When a neutral K-on-Na antisite in KNaI2 in R-3m (28-atom cell) is calculated with HSE06@PBE, the calculated largest energy gap near the Fermi level is 4.807 eV and the calculated ε(lowest unoccupied) − ε(highest occupied) is 4.807 eV.

When a neutral I vacancy in LiPbOI in C2/m (24-atom cell) is calculated with optB88-vdW, the calculated largest energy gap near the Fermi level is 2.121 eV and the calculated ε(lowest unoccupied) − ε(highest occupied) is 0.000 eV.

When a neutral N vacancy in ReNCl4 in I4 (24-atom cell) is calculated with rev-vdW-DF2, the calculated largest energy gap near the Fermi level is 0.601 eV and the calculated ε(lowest unoccupied) − ε(highest occupied) is 0.000 eV.

When Se substituting for P in 3C-GaP (site fraction 1/16) is calculated with WC, the calculated largest energy gap near the Fermi level is 1.306 eV and the calculated ε(lowest unoccupied) − ε(highest occupied) is 0.000 eV. Experiment gives undoped GaP (F-43m) a band gap of 2.2 eV (surface-barrier photoresponse).

When O substituting for N (site 3 of 8) in GeSi5N8 in #6 (site fraction 1/16) is calculated with PBE0@PBE, the calculated largest energy gap near the Fermi level is 2.458 eV, the calculated ε(lowest unoccupied) − ε(highest occupied) is 2.076 eV, the net spin magnetic moment per cell is 1 μ_B and the maximum local spin moment is 0.210 μ_B.

When Al6As4SbP in C222 is calculated with PBEsol, the calculated largest energy gap near the Fermi level is 1.076 eV and the calculated ε(lowest unoccupied) − ε(highest occupied) is 1.076 eV.

When neutral antisite Te on the W sublattice in WMoSe2Te2 in #187 (cell size N_atoms = 24) is calculated with rev-vdW-DF2, the calculated largest energy gap near the Fermi level is 0.287 eV and the calculated ε(lowest unoccupied) − ε(highest occupied) is 0.069 eV.

When a neutral Ge vacancy in rutile GeO2 ((001)-oriented, in-plane biaxial strain of -2%, supercell size 24 atoms) is calculated with SCAN, the calculated largest energy gap near the Fermi level is 1.127 eV and the calculated ε(lowest unoccupied) − ε(highest occupied) is 0.000 eV. In experiments on undoped GeO2 (rutile, P42/mnm), the band gap is 4.68 eV (10 K, optical absorption).

We ran PBE on B substituting for C (site 2 of 2) in SnC in #186 (B doping level: 6.25%) and found that its calculated largest energy gap near the Fermi level is 0.494 eV and its calculated ε(lowest unoccupied) − ε(highest occupied) is 0.000 eV.

When a neutral Cu vacancy (5-fold site) in LiCuO in #12 (cell size N_atoms = 24) is calculated with HSE06, the calculated largest energy gap near the Fermi level is 1.940 eV, the calculated ε(lowest unoccupied) − ε(highest occupied) is 0.000 eV, the net spin magnetic moment per cell is 0.999 μ_B and the maximum local spin moment is 0.243 μ_B.

When ScNbO4 in P21 is calculated with HSE06, the calculated largest energy gap near the Fermi level is 4.362 eV and the calculated ε(lowest unoccupied) − ε(highest occupied) is 4.362 eV. Experiment gives ScNbO4 (monoclinic wolframite-type, P2/c) a band gap of 4.8 eV (powder, UV-vis diffuse reflectance).

We ran LDA on Pb substituting for Ga in Ga3ScAl2N6 in #157 (Pb doping level: 16.7%) and found that its calculated largest energy gap near the Fermi level is 1.020 eV and its calculated ε(lowest unoccupied) − ε(highest occupied) is 0.000 eV.

When InGa2Al3N6 in #8 is calculated with HSE06@PBE, the calculated largest energy gap near the Fermi level is 3.193 eV and the calculated ε(lowest unoccupied) − ε(highest occupied) is 3.193 eV.

We ran mBJ on GaAlSb2 in #156 and found that its calculated largest energy gap near the Fermi level is 0.678 eV and its calculated ε(lowest unoccupied) − ε(highest occupied) is 0.678 eV.

We ran HSE06 on P substituting for O in rutile TiO2 (site fraction 1/16) (remark: doubtful) and found that its calculated largest energy gap near the Fermi level is 1.643 eV. Experiment gives undoped TiO2 (rutile, P42/mnm) a band gap of 3.0 eV (direct).

We ran PBE on NaLi2PS4 in #82 and found that its calculated largest energy gap near the Fermi level is 2.449 eV and its calculated ε(lowest unoccupied) − ε(highest occupied) is 2.449 eV.

We ran PBE0 on Ta2O5 in Cmmm and found that its calculated largest energy gap near the Fermi level is 4.289 eV and its calculated ε(lowest unoccupied) − ε(highest occupied) is 4.289 eV. Experiment gives Ta2O5 (phase not stated) a band gap of 4.2 eV (300 K).

We ran r2SCAN+rVV10 on Br substituting for S in CsCrS2 in #166 (site fraction 1/14) and found that its calculated largest energy gap near the Fermi level is 1.302 eV and its calculated ε(lowest unoccupied) − ε(highest occupied) is 0.071 eV.

When a neutral S vacancy (site 3 of 5) in 15R-ZnS (cell size N_atoms = 40) is calculated with HSE06@PBE, the calculated largest energy gap near the Fermi level is 2.532 eV and the calculated ε(lowest unoccupied) − ε(highest occupied) is 2.532 eV. As measured, undoped ZnS (cubic, F-43m) has a band gap of 3.67 eV (298 K).

We ran PBEsol on Zn2SSe in #115 (ε_biaxial = +0.5%, strain plane (001)) and found that its calculated largest energy gap near the Fermi level is 1.435 eV and its calculated ε(lowest unoccupied) − ε(highest occupied) is 1.435 eV.

When Hg substituting for Ga in beta-GaS in P63/mmc (6.25% Hg) is calculated with r2SCAN+D3(BJ) (remark: doubtful: the moment doesn't fit the electron count, so bands are partly filled on this k-mesh), the calculated largest energy gap near the Fermi level is 1.474 eV and the calculated ε(lowest unoccupied) − ε(highest occupied) is 0.000 eV. In the lab, undoped GaS (P63/mmc) shows a band gap of 2.5 eV.

When Sn4S5Se3 in #156 is calculated with optB88-vdW, the calculated largest energy gap near the Fermi level is 0.296 eV and the calculated ε(lowest unoccupied) − ε(highest occupied) is 0.296 eV. When SnS1.25Se0.75 (alloy, P-3m1) is measured, the optical gap is 1.71 eV (300 K, piezoreflectance).

When a neutral La vacancy (site 2 of 2) in La2TiBiO6 in #146 (cell size N_atoms = 30) is calculated with HSE06, the calculated largest energy gap near the Fermi level is 3.279 eV and the calculated ε(lowest unoccupied) − ε(highest occupied) is 3.279 eV.

When Cd3ZnS4 in #156 (-2.4% biaxial strain in the (0001) plane, indexed on the ordered cell) is calculated with r²SCAN, the calculated largest energy gap near the Fermi level is 1.586 eV and the calculated ε(lowest unoccupied) − ε(highest occupied) is 1.586 eV.

We ran revPBE on wurtzite CdTe in #186 (ε_biaxial = -3%, strain plane (0001)) and found that its calculated largest energy gap near the Fermi level is 0.548 eV and its calculated ε(lowest unoccupied) − ε(highest occupied) is 0.548 eV. As measured, CdTe (wurtzite, P63mc) has a band gap of 1.53 eV (nanostructure, micro-photoluminescence).

We ran HSE06@PBE on Sb substituting for Si in Ga-jadeite (NaGaSi2O6) (Sb doping level: 12.5%) and found that its calculated largest energy gap near the Fermi level is 2.821 eV, its calculated ε(lowest unoccupied) − ε(highest occupied) is 1.157 eV, its net spin magnetic moment per cell is 0.996 μ_B and its maximum local spin moment is 0.201 μ_B.

When Ga substituting for Sn in SnSi4C5 in #156 (site fraction 1/4) is calculated with PBE+D3(BJ), the calculated largest energy gap near the Fermi level is 0.905 eV and the calculated ε(lowest unoccupied) − ε(highest occupied) is 0.000 eV.

We ran r²SCAN on S substituting for P in Li2Zn2PAs in #160 (in-plane biaxial strain of +1.2%, (0001) orientation (pseudocubic {111}), 1-in-4 substitution) and found that its calculated largest energy gap near the Fermi level is 0.970 eV and its calculated ε(lowest unoccupied) − ε(highest occupied) is 0.000 eV.

We ran LAK on O substituting for H in SrCaH4 in P4/mmm (6.25% O) and found that its calculated largest energy gap near the Fermi level is 1.448 eV and its calculated ε(lowest unoccupied) − ε(highest occupied) is 0.000 eV.

We ran PBE+U on Co substituting for Cr in a sheet of Cr2F3Cl3 (Co doping level: 25%) and found that its calculated largest energy gap near the Fermi level is 0.692 eV and its calculated ε(lowest unoccupied) − ε(highest occupied) is 0.677 eV.

When an isolated sheet of W2Mo2S5Se3 is calculated with r²SCAN, the calculated largest energy gap near the Fermi level is 1.713 eV and the calculated ε(lowest unoccupied) − ε(highest occupied) is 1.713 eV.

When CrAlO2Cl2 in Pmm2 is calculated with LDA, the calculated largest energy gap near the Fermi level is 0.894 eV and the calculated ε(lowest unoccupied) − ε(highest occupied) is 0.894 eV.